Computed values

At the PBEsol level, Zn2SrP2 (space group No. 164) shows a unit-cell edge length a of 4.048 angstrom, a unit-cell parameter c of 7.021 angstrom, a crystallographic density D_x of 4.672 g/cm3 and an average nearest-neighbor distance of 2.551 angstrom. In the lab, it shows a = 4.1 Å (powder, Guinier X-ray diffraction).

According to LDA (VWN), Cu6RhPt (space group No. 187) has a density of electronic states g(E) within roughly 0.2 eV on either side of the Fermi level of 0.577 states/eV per atom.